First-principles data

orthorhombic hafnium zirconium titanium oxide HfZrTi₂O₈ (space group C222) by PBEsol => largest normal-mode wavenumber at the simulation cell's Brillouin-zone center 843.4 cm-1
trigonal tellurium by r2SCAN+D3(BJ)-ATM => calculated electronic band gap 0.41 eV [experimental value: band gap = 0.33 eV]
gallium(III) arsenide, (101̄0) thin film, about 10 Å thick, with Sb for the outermost As by PBEsol => electron affinity χ 3.95 eV
AgCu3O2, (0001) film, about 12 Å thick (on the ordered crystal's own axes) by HSEsol => electron affinity χ 4.30 eV
orthorhombic W₂GeSi₃(010) (space group Cmmm), 11.9 Å film by PBEsol => surface formation energy 2.43 J m-2
monoclinic zirconium titanate(001) (space group P2₁), 10.3 Å film by PBE => calculated smallest direct gap 2.684 eV [experimental value: bulk ZrTiO4 (alloy, Pbcn): band gap = 3.65 eV (diffuse reflectance at room temperature)]
HfWTi2O8 (space group Cmm2), Bi substituting for Ti (site 2 of 2), 1 in 4 by r2SCAN (remark: doubtful: it includes the strain energy of another functional's geometry) => substitution energy E_sub 5.99 eV
rhombohedral SnCdPSb (space group R3m) by PBE => a-axis lattice constant 4.430 Å, lattice constant c 21.91 Å, ρ 5.135 g cm⁻³, mean nearest-neighbour (NN) spacing 2.620 Å, minimum interatomic distance 2.503 Å
rhombohedral indium gallium magnesium oxide InGaMgO₄(112̄0) (space group R3m), 5.0 Å film by r2SCAN => E_vac − E_VBM 6.03 eV
cubic technetium(001) (space group Fm3̄m), 15.5 Å film by PBE+rVV10L => D(E) averaged from about 0.2 eV below to about 0.2 eV above EF 1.161 states/eV per atom
tetragonal Li₄NF (space group I4₁/a), neutral F vacancy defect, 24-atom cell by PBEsol => net magnetic moment of the simulation cell (spin only) 0.958 μB, largest local spin magnetic moment μ_spin 0.040 μB
rhombohedral Ge₄TeSe₃ (space group R3m) by PET-OMAD-S (machine-learned potential) => elastic-constant Debye temperature TD 228.9 K
B27 iron monoboride(001), 4.0 Å film by LDA => net magnetic moment μ 0.97 μB/atom
tetragonal Ca-Hf-Cd compound CaHfCd₆ (space group P4/mmm), neutral Hf vacancy defect, 32-atom cell, from the pure elements by PBEsol => E_form 0.95 eV
YSc2In2N5 (space group Imm2), O substituting for N (site 1 of 5), 1 in 15 by r2SCAN => substitution energy E_sub -2.33 eV
rhombohedral Si₂CGe(112̄0) (space group R3m), 6.8 Å film by PBE+D3(BJ) => D(E) averaged from about 0.2 eV below to about 0.2 eV above EF 0.188 states/eV per atom